| Crystal | Symmetry | System | Functional | Remark | Result | experimental value |
|---|---|---|---|---|---|---|
| NiCoPt4 | P4/nmm, #129 | superlattice period 2 + 2 | DFT-LDA | - | bulk elastic modulus 278 GPa | - |
| PtPdV6 | P-4m2, #115 | superlattice period 2 + 2 | rev-vdW-DF2 | - | D(E) averaged from about 0.4 eV below to about 0.4 eV above EF 1.273 states/eV per atom | - |
| Al2RuCu | P4/mmm, #123 | superlattice period 2 + 2 | r2SCAN meta-GGA | - | mean atomic volume 13.2 Å^3/atom | - |
| MnMgSe2 | P4/mmm, #123 | superlattice period 1 + 1 | rSCAN | not the ground state | maximum atom-resolved spin moment 4.489 μ_B | - |
| CdBr2 | - | two-dimensional structure, bilayer, 0° twist, Br atop Br | rev-vdW-DF2 | - | ionisation energy 7.35 eV | - |
| ordered Zr0.5Ti0.5Mn2 | F-43m, #216 | - | DFT (PBEsol) | - | bulk elastic modulus 211 GPa | - |
| BiSeI | P63mc | - | PET-OMat-S+D3(BJ) (machine-learned potential) | - | mean atomic volume 33.7 Å^3/atom | BiSeI (Pnma): volume = 32.34 Å³/atom (293 K, diffraction) |
| Ni4FeMnSi2 | P4/mmm, #123 | - | mBEEF | doubtful: it includes the strain energy of another functional's geometry | formation energy -0.38 eV/atom | - |
| NiCuCo2Mo4 | Pmm2, #25 | superlattice period 1 + 1 | r²SCAN+rVV10 | - | mean atomic volume 12.8 Å^3/atom | - |
| ordered Ba0.75Sr0.25CaSn0.5Si0.5 | P1, #1 | superlattice period 2 + 2 | r2SCAN meta-GGA | - | harmonic mean of the directional hole effective masses 0.595 m₀ | - |
| Co2FeGa | Fm-3m | - | HISS | - | theoretical band-gap energy 0.00 eV | band gap = 0 eV (metallic, no gap) |
| ZrCo2Ge2 | I4/mmm, #139 | - | rSCAN | - | theoretical band-gap energy 0.00 eV | - |
| CuCNS | P63mc | - | HSE06 hybrid DFT | - | unit-cell edge length a 3.888 angstrom; c-axis length 10.94 angstrom; theoretical density 2.820 g/cm³; ⟨dNN⟩ 1.476 angstrom; average distance between each S atom and its closest neighbour 1.656 angstrom | a = 3.856, c = 10.97 Å (β, 2H, single crystal, X-ray diffraction); CuCNS (phase not stated): density = 2.84 g/cm³ |
| CsKRuI6 | F-43m | 1 + 1 superlattice | DFT (PBEsol) | - | net magnetization 0.22 Bohr magnetons per atom | - |
| Zn2AuPtLa | P4/nmm, #129 | - | PET-OMAD-S (machine-learned potential) | doubtful: it relaxed to a cell whose proportions differ from the given one's by over 8% | mean atomic volume 19.4 Å^3/atom | - |
| YAl2 | Fd-3m | - | r²SCAN-L | - | theoretical band-gap energy 0.00 eV | band gap = 0 eV (a metal, no gap) |
| ordered Pd2AgZn0.5Hg0.5 | Pmma, #51 | superlattice period 2 + 2 | r2SCAN meta-GGA | - | theoretical band-gap energy 0.00 eV | - |
| ZnMnZr2 | P4/mmm, #123 | - | DFT (PBEsol) | - | formation energy -0.20 eV/atom | - |
| Pb2H2O2ClBr | P3m1, #156 | - | SCAN | - | harmonic mean of the directional hole effective masses 1.748 m₀; median optical transition energy 6.251 eV | - |
| RbAlAs | C2/m | - | HSE06 hybrid DFT | - | avg. distance from As to its 3 NNs 2.551 angstrom | - |
| TaTiSi | P4/mbm | 1 + 1 superlattice | HSE06 hybrid DFT | - | formation energy -0.74 eV/atom | - |
| Sr2In2Sn3 | C2/m | - | r2SCAN meta-GGA | - | D(E) averaged from about 0.4 eV below to about 0.4 eV above EF 0.365 states/eV per atom | - |
| CoNiZr4 | I422, #97 | - | MACE-MPA-0 (machine-learned potential) | - | formation energy -0.29 eV/atom | - |
| AlGaSnBi2 | P4/nmm | 1 + 1 superlattice | vdW-DF-cx | - | formation energy 0.13 eV/atom | - |